Within WC, hexagonal LaCu2 (P6/mmm) (at 3 GPa) is found to have a V/N of 19.2 Å3/atom. Measurements on LaCu2 (P6/mmm) at ambient pressure find a volume of 20.81 Å³/atom (diffraction).